Computed values

Q: What does DFT-PBEsol give for ordered AlAs0.8Sb0.2 (space group I-4, #82)?
A: The calculated band gap is 1.25 eV.

Q: What does LDA (VWN) give for Cu3Au-type NiPt3?
A: The calculated band gap is 0.00 eV.

Q: What does DFT-HSE06 give for Y2In4O9 (space group Cm) (+2% biaxial strain in the (001) plane, other dimensions held)?
A: The calculated band gap is 2.72 eV.

Task: estimate the GW (G₀W₀@HSE06) result for CoMg4STe4 (space group I-4, #82).
Answer: calculated band gap 3.47 eV

Task: estimate the DFT-PBEsol result for Al4Ga2InN7 (space group R3m, #160).
Answer: calculated band gap 1.30 eV

Task: estimate the DFT-HSE06 result for Al3CoCu2LiScTa (space group Pm, #6) ((001) in-plane biaxial strain of +1.6%).
Answer: calculated band gap 0.00 eV

Task: estimate the mTASK result for calcium tetraborate (CaB4O7) (space group Cmcm, #63) ((001) in-plane biaxial strain of +1.2%).
Answer: calculated band gap 9.28 eV

Q: What does CAM-B3LYP give for MgPb3Se2Te2 (space group Cmmm, #65)?
A: The calculated band gap is 2.96 eV.

Q: What does DFT-r2SCAN give for AsKRb2 (space group P6_3/mmc, #194)?
A: The calculated band gap is 0.31 eV.

Q: What does DFT-HSE06 give for BiNa2S2ScSe2 (space group P2/m, #10) ((001)-plane biaxial strain: +1.5%, cell clamped out of plane)?
A: The calculated band gap is 2.37 eV.

Task: estimate the DFT-HSE06 result for AgAuGa2Se4 (space group Aem2, #39).
Answer: calculated band gap 0.00 eV

Q: What does DFT-r2SCAN give for IrLa2O5 (space group I4/m, #87) (P = 2.5 GPa)?
A: The calculated band gap is 0.00 eV.

Task: estimate the DFT-HSE06 result for AlAs2In2Sb (space group P-3m1, #164).
Answer: calculated band gap 0.00 eV

Task: estimate the AM05 result for Cu6MoS8Sn (space group F-43m, #216).
Answer: calculated band gap 0.76 eV

Task: estimate the DFT-HSE06 result for CsPbBr3 (space group P4/mbm) (-3% uniaxial strain along [001]).
Answer: calculated band gap 2.50 eV

Task: estimate the DD-RSH-CAM result for carbon disulphide (CS2) (space group P4_2/mnm, #136) ((001) in-plane biaxial strain of +1.5%).
Answer: calculated band gap 6.01 eV

Task: estimate the DFT (LDA) result for ordered Hg0.25Zn0.75S0.25Te0.75 (space group R3m, #160) ((0001)-plane biaxial strain: +1.5%, cell clamped out of plane).
Answer: calculated band gap 0.00 eV

Q: What does DFT-HSE06 give for AgCuI4Mg (space group Aem2, #39)?
A: The calculated band gap is 3.26 eV.

Q: What does DFT-HSE06 give for Cl3Cs3MoO3 (space group R3, #146)?
A: The calculated band gap is 4.76 eV.

Task: estimate the DFT-HSE06 result for As3Ga7N2Sb2 (space group R3m, #160) (P = 0.5 GPa).
Answer: calculated band gap 0.00 eV

Task: estimate the vdW-DF2 result for CoCuIrNb (space group F-43m, #216).
Answer: calculated band gap 0.00 eV

Task: estimate the DFT-HSE06 result for AuCu4Tb (space group F-43m, #216) (lattice parameters set to UAuCu4 values).
Answer: calculated band gap 0.00 eV

Task: estimate the DFT-r2SCAN result for As4Ba2Cr4N (space group Pmmm, #47) (spin-unpolarized).
Answer: calculated band gap 0.00 eV

Task: estimate the M05-2X result for ordered Mg0.5Zn0.5S (space group Pmc2_1, #26) (-3.6% [010] uniaxial strain, lateral dimensions fixed).
Answer: calculated band gap 6.15 eV

Q: What does DFT-HSE06 give for Ca2O4V (space group Pbam, #55) (spin-polarized, FM)?
A: The calculated band gap is 3.17 eV.

Q: What does DFT-PBEsol give for Cu2Se3Si (space group Cm, #8) (Cm ordering)?
A: The calculated band gap is 0.00 eV.

Q: What does DFT-r2SCAN give for C10H10Br4N2Pt (space group C2/m) (+4.5% shear strain between [001] and [010])?
A: The calculated band gap is 0.80 eV.

Q: What does DFT-HSE06 give for Al3AuCu2 (space group P4/mmm, #123)?
A: The calculated band gap is 0.00 eV.

When unstrained SnTe (rock salt, Fm-3m) is measured, the band gap is 0.18 eV.
Q: What does vdW-DF-cx give for rock-salt SnTe (space group Fm-3m) (+1.5% uniaxial strain along [111], other dimensions held)?
A: The calculated band gap is 0.00 eV.

Q: What does DFT-PBEsol give for LuNSc2Zn (space group P4/mmm, #123)?
A: The calculated band gap is 0.00 eV.

Q: What does DFT-r2SCAN give for Al3Co2Ti3 (space group P4/mmm, #123)?
A: The calculated band gap is 0.00 eV.

Experiment gives unstrained TiGe2 (Fddd) a band gap of 0 eV (metallic, no gap).
Task: estimate the DFT-HSE06 result for titanium digermanide (TiGe2) (space group I4/mmm, #139) (lattice parameters set to WGe2 values).
Answer: calculated band gap 0.00 eV